C24H20N2O10Pb2 [P-1] was studied in r²SCAN+rVV10, where its pressure coefficient of the band gap dE_g/dP equals -40.2 meV/GPa, its calculated band gap volume deformation potential equals 0.66 eV, its calculated volume deformation potential of the minimum direct band gap equals 0.33 eV and its hydrostatic bulk modulus equals 16.4 GPa.
CuRbPS4 [I4/mcm] was studied in r²SCAN+rVV10, where its pressure coefficient of the band gap dE_g/dP equals -43.0 meV/GPa, its calculated band gap volume deformation potential equals 0.64 eV, its calculated volume deformation potential of the minimum direct band gap equals 0.62 eV, its logarithmic volume derivative of the magnetic moment equals 0.46 and its hydrostatic bulk modulus equals 14.9 GPa.
Within r²SCAN, orthorhombic magnesium germanium nitride is found to have a pressure coefficient of the band gap dE_g/dP of 44.1 meV/GPa, a calculated band gap volume deformation potential of -7.16 eV, a calculated volume deformation potential of the minimum direct band gap of -7.16 eV and a hydrostatic bulk modulus of 162 GPa.
Within r²SCAN+rVV10, BaSrCdAsP [Cmc21] is found to have a pressure coefficient of the band gap dE_g/dP of 59.2 meV/GPa, a calculated band gap volume deformation potential of -2.61 eV, a calculated volume deformation potential of the minimum direct band gap of -2.61 eV and a hydrostatic bulk modulus of 44.2 GPa.
C8H8Cl4N4Zn [Cmcm] was studied in r²SCAN+rVV10, where its pressure coefficient of the band gap dE_g/dP equals -69.5 meV/GPa, its calculated band gap volume deformation potential equals 1.33 eV, its calculated volume deformation potential of the minimum direct band gap equals 1.30 eV and its hydrostatic bulk modulus equals 19.1 GPa.
Within r²SCAN+U, NiTi4P6O24 [R-3] is found to have a pressure coefficient of the band gap dE_g/dP of 36.0 meV/GPa, a calculated band gap volume deformation potential of -4.12 eV, a calculated volume deformation potential of the minimum direct band gap of -4.12 eV, a logarithmic volume derivative of the magnetic moment of -0.07 and a hydrostatic bulk modulus of 114 GPa.
C12H12Ag2CoN8 [P-42_1c] was studied in r²SCAN+rVV10, where its pressure coefficient of the band gap dE_g/dP equals -31.5 meV/GPa, its calculated band gap volume deformation potential equals 0.70 eV, its calculated volume deformation potential of the minimum direct band gap equals 0.75 eV, its logarithmic volume derivative of the magnetic moment equals 0.01 and its hydrostatic bulk modulus equals 22.3 GPa.
Within r²SCAN, indium antimonate [P2_1/c] is found to have a pressure coefficient of the band gap dE_g/dP of 54.9 meV/GPa, a calculated band gap volume deformation potential of -9.72 eV, a calculated volume deformation potential of the minimum direct band gap of -9.72 eV and a hydrostatic bulk modulus of 177 GPa.
1:2 ordered perovskite Ta2NiSr3O9 was studied in r²SCAN+U, where its pressure coefficient of the band gap dE_g/dP equals -28.1 meV/GPa, its calculated band gap volume deformation potential equals 4.60 eV, its calculated volume deformation potential of the minimum direct band gap equals 4.64 eV, its logarithmic volume derivative of the magnetic moment equals -0.07 and its hydrostatic bulk modulus equals 164 GPa.
Ba6TeSe3S2 [C2/m] was studied in r²SCAN+rVV10, where its pressure coefficient of the band gap dE_g/dP equals -57.7 meV/GPa, its calculated band gap volume deformation potential equals 2.33 eV, its calculated volume deformation potential of the minimum direct band gap equals 2.35 eV and its hydrostatic bulk modulus equals 40.3 GPa.
Within r²SCAN, Mg3Eu4H14 [P-62m] is found to have a pressure coefficient of the band gap dE_g/dP of -13.3 meV/GPa, a calculated band gap volume deformation potential of 0.62 eV, a calculated volume deformation potential of the minimum direct band gap of 0.85 eV, a logarithmic volume derivative of the magnetic moment of 0.01 and a hydrostatic bulk modulus of 47.0 GPa.
Within r²SCAN, ZnAl2S4 [Fd-3m] is found to have a pressure coefficient of the band gap dE_g/dP of 0.1 meV/GPa, a calculated band gap volume deformation potential of -0.01 eV, a calculated volume deformation potential of the minimum direct band gap of 0.08 eV and a hydrostatic bulk modulus of 94.8 GPa.
GaSm3O6 [Cmc2_1] was studied in r²SCAN (remark: 4f levels left out), where its pressure coefficient of the band gap dE_g/dP equals 22.8 meV/GPa, its calculated band gap volume deformation potential equals -3.28 eV, its calculated volume deformation potential of the minimum direct band gap equals -3.83 eV and its hydrostatic bulk modulus equals 144 GPa.
C7H5NO5Pb [P2_1/c] was studied in r²SCAN+rVV10, where its pressure coefficient of the band gap dE_g/dP equals -125 meV/GPa, its calculated band gap volume deformation potential equals 3.28 eV, its calculated volume deformation potential of the minimum direct band gap equals 3.03 eV and its hydrostatic bulk modulus equals 26.3 GPa.
Within r²SCAN+U, CaMnB2O6 [R-3] is found to have a pressure coefficient of the band gap dE_g/dP of 34.8 meV/GPa, a calculated band gap volume deformation potential of -4.47 eV, a calculated volume deformation potential of the minimum direct band gap of -4.69 eV, a logarithmic volume derivative of the magnetic moment of 0.39 and a hydrostatic bulk modulus of 128 GPa.
Ag2SiF8 [C2/m] was studied in r²SCAN, where its pressure coefficient of the band gap dE_g/dP equals -17.3 meV/GPa, its calculated band gap volume deformation potential equals 0.83 eV, its calculated volume deformation potential of the minimum direct band gap equals 0.90 eV, its logarithmic volume derivative of the magnetic moment equals 0.28 and its hydrostatic bulk modulus equals 48.1 GPa.
ZrP2Se6 [P42/m] was studied in r²SCAN+rVV10, where its pressure coefficient of the band gap dE_g/dP equals -8.3 meV/GPa, its calculated band gap volume deformation potential equals 0.18 eV, its calculated volume deformation potential of the minimum direct band gap equals 0.21 eV and its hydrostatic bulk modulus equals 22.1 GPa.
Within r²SCAN, zircon-type LuPO4 [I41/amd] is found to have a pressure coefficient of the band gap dE_g/dP of 52.5 meV/GPa, a calculated band gap volume deformation potential of -8.30 eV, a calculated volume deformation potential of the minimum direct band gap of -8.30 eV and a hydrostatic bulk modulus of 158 GPa. Experiment gives it a bulk modulus of 169.3 GPa (Hill average of elastic constants measured by Brillouin scattering).
Within r²SCAN, Th2N2Se [P-3m1] is found to have a pressure coefficient of the band gap dE_g/dP of -9.8 meV/GPa, a calculated band gap volume deformation potential of 1.20 eV, a calculated volume deformation potential of the minimum direct band gap of -1.31 eV and a hydrostatic bulk modulus of 122 GPa.
Sm2BaS4 [Pnma] was studied in r²SCAN+rVV10 (remark: 4f levels left out), where its pressure coefficient of the band gap dE_g/dP equals -58.9 meV/GPa, its calculated band gap volume deformation potential equals 3.03 eV, its calculated volume deformation potential of the minimum direct band gap equals 3.03 eV and its hydrostatic bulk modulus equals 51.5 GPa.
IGZO [R3m] was studied in r²SCAN, where its pressure coefficient of the band gap dE_g/dP equals 21.6 meV/GPa, its calculated band gap volume deformation potential equals -3.90 eV, its calculated volume deformation potential of the minimum direct band gap equals -3.90 eV and its hydrostatic bulk modulus equals 181 GPa.
Within r²SCAN, Cs2V2O6·H2O [Pbcm] is found to have a pressure coefficient of the band gap dE_g/dP of -18.5 meV/GPa, a calculated band gap volume deformation potential of 0.42 eV, a calculated volume deformation potential of the minimum direct band gap of 0.44 eV and a hydrostatic bulk modulus of 22.6 GPa.
Co2P5O16 [P2/c] was studied in r²SCAN+U, where its pressure coefficient of the band gap dE_g/dP equals 23.6 meV/GPa, its calculated band gap volume deformation potential equals -1.20 eV, its calculated volume deformation potential of the minimum direct band gap equals 0.07 eV, its logarithmic volume derivative of the magnetic moment equals 2.26 and its hydrostatic bulk modulus equals 50.7 GPa.
Within r²SCAN, beta-lithium beryllium silicate is found to have a pressure coefficient of the band gap dE_g/dP of 66.9 meV/GPa, a calculated band gap volume deformation potential of -7.74 eV, a calculated volume deformation potential of the minimum direct band gap of -8.15 eV and a hydrostatic bulk modulus of 116 GPa.